- Ga2PSb (space group Pm, monoclinic): HSE06@PBE calculated E_gap 0.9 eV
- ScAlN2, (11-20) film, about 8 Å thick ({110} on the underlying cubic axes), with B for the outermost Al: GGA-PBE calculated E_gap 0.7 eV
- NbTaAsP(010) surface (space group Imm2, orthorhombic), 3.4 Å film: GGA-PBE (remark: doubtful: the gap is so narrow that the bands may be crossed or inverted) calculated E_gap 0.0 eV
- high quartz (SiO2): PBE0@PBE calculated E_gap 8.3 eV [observed: SiO2 (phase not stated): band gap = 9.0 eV (300 K)]
- zinc-blende SiGe(110) surface (space group F-43m, cubic), 9.9 Å film, hydrogen-capped: HSE calculated E_gap 1.8 eV [observed: Si0.5Ge0.5 (alloy, amorphous): optical gap = 1.45 eV (film, hydrogenated a-Si,Ge:H, about 50 at.% Ge, glow discharge, Tauc plot)]
- cubic perovskite HgCsF3 (space group Pm-3m, cubic): GGA-PBE (remark: doubtful) calculated E_gap 0.8 eV
- C40 NbSi2(0001) surface (space group P6422, hexagonal), 13.1 Å film: revPBE calculated E_gap 0.0 eV [observed: bulk NbSi2 (P6222): band gap = 0 eV (a metal, no gap)]
- Ta2O5 (space group Pmmn), (100) surface, 9.7 Å film: HSE06@PBE calculated E_gap 4.2 eV [observed: bulk Ta2O5 (phase not stated): band gap = 3.85 eV (crystalline)]
- θ-Al2O3: GGA-PBEsol calculated E_gap 4.5 eV [observed: band gap = 7.4 eV (θ)]
- MgZnO2 (space group Cmmm), (100) surface, 7.8 Å film: GGA-PBEsol calculated E_gap 0.0 eV [observed: MgZnO2 (alloy, P63mc): band gap = 4.5 eV (film)]
- NiSbS (space group P213): r²SCAN calculated E_gap 0.0 eV [observed: band gap = 0 eV (metallic, no gap)]
- MgTiO3, (0001) film, about 9 Å thick, with Si for the outermost Ti: HSE calculated E_gap 5.1 eV
- ZnCdMg2O4 (space group P3m1, trigonal): HSE calculated E_gap 2.4 eV
- ZrSi2N4 (space group Pm, monoclinic): vdW-DF-C09 calculated E_gap 2.0 eV
- Al6P2Sb3As (space group Cm, monoclinic): HSE06@PBE calculated E_gap 1.2 eV
- AlHfN2F (space group P-6m2), (11-20) surface, 8.3 Å film: PBE0@PBE calculated E_gap 2.3 eV
- Janus PtSSe (space group P3m1), sheet, 3 layers: LDA (VWN) calculated E_gap 0.0 eV
- Mg4SeSTe2 (space group Pm, monoclinic): rSCAN calculated E_gap 2.4 eV
- NbTaLiNaO6 (space group R3, rhombohedral): PW91 calculated E_gap 3.2 eV
- In2SeS (space group P3m1, trigonal), nanosheet, 3 layers: HSE06@PBE calculated E_gap 1.5 eV
- Ga3In2As4Sb(11-20) surface (space group R3m, rhombohedral), 8.4 Å film: HSE calculated E_gap 1.6 eV
- HfMgN2 (space group I-42d, tetragonal): optB88-vdW calculated E_gap 2.5 eV
- RuWN(100) surface (space group P4/nmm, tetragonal), 5.7 Å film: GGA-PBE calculated E_gap 0.0 eV
- Zr3HfSr4O12 (space group P4/m, tetragonal): HSE06@PBE calculated E_gap 5.7 eV